compound; space group; case; method; remark; result; expt.
iridium monoboride (IrB); #216; -; G0W0 from r2SCAN; -; "computed G₀W₀ quasiparticle gap to which the spectrum is aligned 0.47 eV; computed G₀W₀ quasiparticle band gap 0.47 eV"; -
ZrNbO3N; P21/c; gap: G0W0, wavelength: 589, thickness: 500; G0W0 from r2SCAN; -; computed G₀W₀ quasiparticle gap to which the spectrum is aligned 3.11 eV; -
Mg2BeP2; P3m1; -; G0W0 from r2SCAN; -; "computed G₀W₀ quasiparticle gap to which the spectrum is aligned 1.79 eV; computed G₀W₀ quasiparticle band gap 1.79 eV"; -
Zr4O7(O2); P1; -; G0W0 from r2SCAN; -; "computed G₀W₀ quasiparticle gap to which the spectrum is aligned 5.45 eV; computed G₀W₀ quasiparticle band gap 5.45 eV"; -
Zr8O15; #1; -; G0W0 from r2SCAN; -; "computed G₀W₀ quasiparticle gap to which the spectrum is aligned 2.39 eV; computed G₀W₀ quasiparticle band gap 2.39 eV"; -
α-PbO2-type stannic oxide; -; -; G0W0 from r2SCAN; -; "computed G₀W₀ quasiparticle gap to which the spectrum is aligned 3.60 eV; computed G₀W₀ quasiparticle band gap 3.60 eV"; SnO2 (Pbcn): band gap = 3.74 eV (film, optical transmission)
GaLiAs4; #22; -; G0W0 from r2SCAN; -; "computed G₀W₀ quasiparticle gap to which the spectrum is aligned 1.91 eV; computed G₀W₀ quasiparticle band gap 1.91 eV"; -
AlGaSb2; #122; -; G0W0 from r2SCAN; -; "computed G₀W₀ quasiparticle gap to which the spectrum is aligned 1.55 eV; computed G₀W₀ quasiparticle band gap 1.55 eV"; -
boron oxyfluoride (BOF); #29; gap: G0W0, wavelength: 308, thickness: 500; G0W0 from r2SCAN; -; computed G₀W₀ quasiparticle gap to which the spectrum is aligned 13.37 eV; -
Fe2CoAs2P4; P-1; gap: G0W0, wavelength: 248, thickness: 500; G0W0 from r2SCAN; -; computed G₀W₀ quasiparticle gap to which the spectrum is aligned 0.66 eV; -
luzonite-type Ga3InAs4; -; -; G0W0 from r2SCAN; -; "computed G₀W₀ quasiparticle gap to which the spectrum is aligned 1.04 eV; computed G₀W₀ quasiparticle band gap 1.04 eV"; In0.25Ga0.75As (alloy, F-43m): band gap = 1.18 eV (film, strained on GaAs, optical measurement)
DyTaN2Se; P3m1; -; G0W0 from r2SCAN; 4f levels left out; "computed G₀W₀ quasiparticle gap to which the spectrum is aligned 1.48 eV; computed G₀W₀ quasiparticle band gap 1.48 eV"; -